First-principles data

## ordered CdS0.25Se0.75 [Cm, #8], +3% uniaxial strain along [010], other dimensions held
RPBE results
electron effective mass: 0.08 mₑ

## BC2As [Pmm2, #25], +2% biaxial strain in the (100) plane, other dimensions held
PET-MAD-S 1.6 (machine-learned potential) results
remark: without LO-TO splitting
maximum zone-center phonon frequency (no LO-TO splitting): 938 cm^-1

## PtSe2, 2D form, on the lattice of HfSe2
DFT (PBEsol) results
ionization potential: 5.7 eV

## CaPbHfTiO6 [I-4], +1% biaxial strain in the (110) plane
DFT (PBE) results
cell volume per atom: 13 Å3/atom

## tetragonal CaTiO3, -2% uniaxial strain along [110]
DFT (PBEsol) results
computed E_g: 2.3 eV
observed: unstrained CaTiO3 (Pnma): band gap = 3.2 eV (powder, 295 K, UV-vis absorption)

## RuCoCu4Al6 [P2/m], at 4.5 GPa
DFT (PBEsol) results
cell volume per atom: 13 Å3/atom

## LiMgPdSn-type RuFeCoSi
MACE-MPA-0 (machine-learned potential) results
cell volume per atom: 12 Å3/atom

## ScZnAlC2 [P-4m2, #115]
MACE-MPA-0 (machine-learned potential) results
cell volume per atom: 14 Å3/atom

## SnGe2C3 [Cc, #9], P1 order
DFT (PBEsol) results
harmonic mean of the directional hole effective masses: 0.310 mₑ
Hill shear modulus: 124.4 GPa
Young's modulus (Voigt–Reuss–Hill average): 298.5 GPa
highest phonon frequency at q = 0 for the cell used in the calculation: 730.9 cm^-1
E − E(Imm2 ordering): -1.837 meV/atom

## RbOH [P21/m, #11], +1.5% biaxial strain in the (010) plane
DFT (PBEsol) results
a: 4.212 Å
cell parameter along the b axis: 4.080 Å
c-axis lattice parameter: 6.048 Å
calculated density: 3.381 g cm⁻³
average nearest-neighbour interatomic distance: 1.573 Å
observed: unstrained RbOH (P21/m): density = 3.203 g/cm³ (284 K)

## α-Pt2Si, +3.6% biaxial strain in the (110) plane
MACE-MPA-0 (machine-learned potential) results
remark: doubtful
minimum optical phonon frequency ω_min at the Γ point (imaginary modes negative): 120.5 cm^-1

## In5AlN4As2 [Cm, #8]
DFT (PBEsol) results
remark: without LO-TO splitting
maximum zone-center phonon frequency (no LO-TO splitting): 643 cm^-1